When In5P2AsSb2 (11-20) (R3m) (8.7 Å film) is calculated with WC, the theoretical electronic band gap is 0.96 eV.

We ran HSEsol on zinc blende ZnSe (110) (F-43m) (10.0 Å film) and found that its theoretical electronic band gap is 2.83 eV. Experiment gives bulk ZnSe (F-43m) a band gap of 2.67 eV (300 K, direct).

When cubic cesium strontium chloride is calculated with AM05, the theoretical electronic band gap is 5.10 eV.

We ran PBE on Pb4SnTe2S3 (C2/m) and found that its theoretical electronic band gap is 0.18 eV.

We ran LDA on the (110) surface of Al2MnCu (P4/mmm) (5.9 Å film) and found that its theoretical electronic band gap is 0.00 eV.

We ran PW91 on Cu6SbAsSe8 (Amm2) and found that its theoretical electronic band gap is 0.00 eV.

When GeSiO4 (C222_1) is calculated with revTPSS, the theoretical electronic band gap is 4.29 eV.

When Pb2Si3C5 (C2) is calculated with PBE, the theoretical electronic band gap is 1.66 eV.

When CuPt-type InAlP2 (11-20) (4.1 Å film) is calculated with HSE06@PBE, the theoretical electronic band gap is 2.81 eV. When Al0.5In0.5P (alloy, F-43m) is measured, the smallest direct gap is 2.69 eV (film, 5 K).

When SnSiO4 (Cmmm) is calculated with HSE06, the theoretical electronic band gap is 3.63 eV.

When Nb2WMo2 (110) (C2/m) (8.5 Å film) is calculated with LDA, the theoretical electronic band gap is 0.00 eV.

We ran HSE06 on InSc2AlO6 (R3) and found that its theoretical electronic band gap is 5.27 eV.